When hexagonal MoSeTe (P-6m2) ((0001) plane strained biaxially by -1.5%) is calculated with r2SCAN+D3(BJ), the calculated lowest direct band-gap energy E_dir is 0.708 eV.
When an isolated sheet of molybdenum(IV) telluride (ε_biax = -1% in plane) is calculated with Stillinger-Weber (force field), the E_strained − E_unstrained is 2.419 meV per atom and the average in-plane stress (tensile positive) is -1.088 N/m.
We ran PBEsol+SOC on an isolated sheet of Nb2S3Se and found that its D(E) averaged from about 0.2 eV below to about 0.2 eV above E_F is 0.788 states/eV per atom.
When monoclinic Ga3AlNAs3 (Pm) is calculated with SevenNet-0 (machine-learned potential), the volume per atom is 20.2 Å3/atom.
When orthorhombic Ti2TaVO8 (Pmm2) is calculated with PBE, the net spin moment is 0.13 μ_B/atom.
We ran MACE-MPA-0 (machine-learned potential) on trigonal Al2BAs3 (P3m1) and found that its volume per atom is 20.5 Å3/atom.
When trigonal HfSiC2 (P3m1) is calculated with WC (remark: doubtful: it includes the strain energy of another functional's geometry), the formation energy from the elements is -0.15 eV atom⁻¹.
When an isolated sheet of GeGaSbTe4 (ε_biax = +1.2% in plane) is calculated with rSCAN (remark: doubtful), the VBM depth below vacuum is 5.34 eV.
When an isolated sheet of lead(II) selenide is calculated with HSE06, the conduction band minimum below the vacuum level is 2.96 eV.
We ran LDA on an isolated sheet of GeSnS2Se2 (uniaxial Δa/a_0 = +1.2%, with a the shortest lattice vector) and found that its hole effective mass (harmonic mean over directions) is 0.418 m_e.
When rhombohedral tribarium tungstate (R-3) is calculated with PBEsol, the calculated lowest direct band-gap energy E_dir is 3.072 eV.
We ran r²SCAN on tetragonal Co2NiSi6 (I4/mmm) (uniaxial strain ∥ [100]: -1%) and found that its volume per atom is 12.5 Å3/atom.
When trigonal InGa3Se3S (P3m1) ((0001) plane strained biaxially by +1.6%) is calculated with LDA, the volume per atom is 24.4 Å3/atom.
When rhombohedral ZnSiPAs (R3m) (-3% biaxial (0001) strain at constant perpendicular cell length) is calculated with PBE, the mean nearest-neighbour distance is 2.317 angstrom, the min. As–1NN distance is 2.286 angstrom and the maximum distance from As to its first-shell neighbors is 2.340 angstrom.
We ran PBE on rhombohedral Ni4GeSi3 (R3) ((0001) plane strained biaxially by -2.4%) and found that its a-axis length is 6.280 angstrom, its c-axis length is 8.244 angstrom, its ρ_calc is 6.930 g/cm^3, its mean nearest-neighbour distance is 2.360 angstrom, its min. Ge–1NN distance is 2.456 angstrom and its maximum distance from Ge to its first-shell neighbors is 2.520 angstrom.
We ran PBE+U on monoclinic IrFe7O12 (C2/m) and found that its net spin moment is 1.55 μ_B/atom.
When orthorhombic Zr2TiTaSi4 (Pmm2) is calculated with PBEsol, the volume per atom is 16.4 Å3/atom.
We ran rigid-ion Morse (force field) on rhombohedral zinc tin trioxide (R32) and found that its bulk modulus B is 160 GPa.
We ran PBE on orthorhombic Ge3Si3N8 (Imm2) ((001) plane strained biaxially by -2%) and found that its calculated lowest direct band-gap energy E_dir is 2.168 eV.
When trigonal TaSi4C5 (P3m1) is calculated with GFN1-xTB (tight binding), the lowest optical phonon frequency at Γ (imaginary shown as negative) is 70.27 cm-1.
We ran PBEsol on Cu2GaScO4 (P-3m1) (on the lattice of Cu2GaAlO4) and found that its bulk modulus B is 241 GPa.
When rhombohedral ScGaN2 (R-3m) is calculated with PBE, the Voigt–Reuss–Hill shear modulus is 90.66 GPa, the E_Hill is 236.4 GPa, the C11 is 395.5 GPa, the C12 is 126.2 GPa and the C13 is 89.47 GPa.
When cristobalite-type boron orthophosphate (I-4) (uniaxial strain ∥ [100]: -0.5%) is calculated with GW (G0W0@PBEsol), the calculated band gap is 10.62 eV.
We ran PBE on tetragonal Ge2ZrHfO6 (P4/mmm) and found that its volume per atom is 13.9 Å3/atom.
When Sc2GaN3 (I4/mmm) is calculated with PBE, the volume per atom is 11.1 Å3/atom.
We ran PBE+D3(BJ) on t-tellurium (at 8 GPa) and found that its volume per atom is 27.1 Å3/atom. When Te (P3121) at ambient pressure is measured, the volume is 33.94 Å³/atom (diffraction).
When RuRhGa2 (P4/mmm) is calculated with PET-OMat-S (machine-learned potential), the formation energy from the elements is -0.50 eV atom⁻¹.
We ran PBE on rhombohedral Li2AuZnCd4 (R3m) and found that its ρ_calc is 8.147 g/cm^3, its mean nearest-neighbour distance is 2.830 angstrom, its a-axis length is 4.685 angstrom, its c-axis length is 23.35 angstrom and its mean Zn-site bond distance (CN = 14) is 3.088 angstrom.
We ran MACE-MPA-0 (machine-learned potential) on Li2MnSiO4 (Fmm2) (-0.5% biaxial strain in the (100) plane) and found that its volume per atom is 10.8 Å3/atom. As measured, unstrained Li2MnSiO4 (Pmn21) has a volume of 10.52 Å³/atom (295 K, diffraction).
We ran rev-vdW-DF2 on rhombohedral CuBiNCl (R3m) and found that its volume per atom is 17.7 Å3/atom.
When SrMnZnSb2 (Pnma) is calculated with PBE, the formation energy from the elements is -0.38 eV atom⁻¹.
We ran PET-MAD-S 1.6 (machine-learned potential) on a sheet of WMo3SeTe7 (remark: doubtful: it includes the strain energy of another functional's geometry) and found that its formation energy from the elements is -0.25 eV atom⁻¹.